Calculated properties

Task: estimate the PBE0-1/3+SOC result for Cd2Hg2STe3 (P3m1) (-1% biaxial strain in the (0001) plane).
Answer: computed smallest direct gap 1.011 eV, energy relative to the unstrained cell 1.611 meV/atom and mean in-plane stress, positive in tension -0.809 GPa

Task: estimate the r2SCAN result for CdZn2SeTe2 (P3m1) (-0.75% uniaxial strain along [11-20]).
Answer: computed smallest direct gap 0.556 eV

Q: What does DD-PBE0 give for NaAg2ScCl6 (R3)?
A: The computed smallest direct gap is 5.081 eV.

Task: estimate the GW (G0W0 from PBE) result for rock-salt RbH (Fm-3m).
Answer: computed smallest direct gap 5.122 eV
When it is measured, the band gap is 4.91 eV (powder, optical transmission).

Task: estimate the DSH result for Ba2In2O5 (Ima2) (-1% uniaxial strain along [010]).
Answer: computed smallest direct gap 3.102 eV
Experimentally, Ba2In2O5 (Ima2) has an optical gap of 2.94 eV (at an unstated temperature, by diffuse reflectance spectroscopy, on a polycrystal).

Q: What does LDA give for LiBSe2 (I-42d) (-0.5% uniaxial strain along [001])?
A: The computed smallest direct gap is 1.672 eV.

Task: estimate the HSE06+D3 result for arsenic(II) sulfide (C2/c) (at 1.5 GPa).
Answer: computed smallest direct gap 2.331 eV

Q: What does SCAN0 give for HgAl2Te4 (P-42m)?
A: The computed smallest direct gap is 2.321 eV.

Task: estimate the GLLB-SC result for C2HgN2Se2 (C2/m).
Answer: computed smallest direct gap 3.354 eV

Q: What does PBEsol give for Ag2HfSO6 (Fm-3m)?
A: The computed smallest direct gap is 2.357 eV.

Q: What does PBEsol+D3 give for CsNa2As (Fm-3m)?
A: The computed smallest direct gap is 0.654 eV.

Q: What does r²SCAN+D3(BJ) give for Mo3S4Se2 (Cm) (+3% biaxial strain in the (001) plane, other dimensions held)?
A: The computed smallest direct gap is 1.318 eV.

Q: What does HSE06 give for wurtzite-stannite Cu2HgGeS4 (Pmn2_1) (at 4 GPa)?
A: The computed smallest direct gap is 1.449 eV.
In experiments on Cu2HgGeS4 (high-temperature orthorhombic, Pmn21) at ambient pressure, the band gap is 1.6 eV.

Task: estimate the HISS result for urea (CH4N2O) (P-42_1m) (at 3 GPa).
Answer: computed smallest direct gap 7.676 eV and hole mass (harmonic mean over directions) 4.184 m_e
In experiments on CH4N2O (P-421m) at ambient pressure, the optical gap is 6.18 eV (optical data).

Q: What does DD-r²SCANH give for rhombohedral sulphur (R-3) (-2.25% biaxial strain in the (11-20) plane)?
A: The computed smallest direct gap is 4.022 eV and the median energy of the optical transitions is 8.029 eV.

Task: estimate the HSE06 result for hexagonal strontium nickelate (-1.5% uniaxial strain along [1-100]).
Answer: computed smallest direct gap 3.314 eV, hole mass (harmonic mean over directions) 3.302 m_e, energy relative to the unstrained cell 1.407 meV/atom and uniaxial stress, positive in tension -2.550 GPa

Task: estimate the rev-vdW-DF2 result for carbon diselenide (Pnma).
Answer: computed smallest direct gap 2.518 eV

Task: estimate the LDA result for GaAl7P2As6 (Pm) (-2% biaxial strain in the (100) plane).
Answer: computed smallest direct gap 1.312 eV

Q: What does PBEsol give for RuIn3 (P42/mnm) (-2.4% uniaxial strain along [100], other dimensions held) (remark: doubtful: the gap is so narrow that the bands may be crossed or inverted)?
A: The computed smallest direct gap is 0.615 eV.

Task: estimate the rVV10 result for Mo2S3Se (R3m) (remark: doubtful: the gap is so narrow that the bands may be crossed or inverted).
Answer: computed smallest direct gap 0.828 eV

Task: estimate the HSE06 result for Pb2Mg6Se4Te3S (Fmm2) (-3% biaxial strain in the (001) plane, other dimensions held).
Answer: computed smallest direct gap 1.942 eV, energy relative to the unstrained cell 14.70 meV/atom and mean in-plane stress, positive in tension -2.654 GPa

Task: estimate the LDA (VWN) result for r-boron nitride (R3m) (at 4.5 GPa).
Answer: computed smallest direct gap 4.601 eV
Measurements on BN (hexagonal (h-BN), P63/mmc) find a smallest direct gap of 6.45 eV (film, doped, 300 K, photocurrent excitation spectroscopy).

Q: What does evGW@r²SCAN give for LaVSe4 (I4_1/a)?
A: The computed smallest direct gap is 1.871 eV.

Task: estimate the HSE06+D3 result for Bi3SbS2Te4 (R3m) (-3.6% biaxial strain in the (0001) plane).
Answer: computed smallest direct gap 1.321 eV, energy relative to the unstrained cell 22.77 meV/atom and mean in-plane stress, positive in tension -3.385 GPa

Q: What does HSE06 give for In3AlP3As (P3m1) (-2.25% biaxial strain in the (0001) plane)?
A: The computed smallest direct gap is 1.339 eV, the hole mass (harmonic mean over directions) is 0.236 m_e, the energy relative to the unstrained cell is 12.46 meV/atom and the mean in-plane stress, positive in tension is -3.648 GPa.

Q: What does HSE06+D3(BJ) give for C5H12Cl2N4OZn (P-1) (at 1.5 GPa)?
A: The computed smallest direct gap is 5.823 eV.

Q: What does HSE06+D3 give for C2H8INOGe (P-1) (at 4.5 GPa)?
A: The computed smallest direct gap is 4.382 eV.

Q: What does SCAN give for copper niobium sulfide (I-42m)?
A: The computed smallest direct gap is 0.649 eV.

Task: estimate the DD-r²SCANH result for dinitrogen monoxide (Pnma).
Answer: computed smallest direct gap 11.01 eV

Q: What does evGW0@r²SCAN give for K2Al3 (I4/mmm)?
A: The computed smallest direct gap is 0.938 eV.

Q: What does LDA give for C16H22Br6F2N2Pb (P-1)?
A: The computed smallest direct gap is 1.117 eV.

Q: What does vdW-DF3-opt2 give for BaHfAsPO8 (Cm) (+1.6% biaxial strain in the (100) plane)?
A: The computed smallest direct gap is 4.526 eV.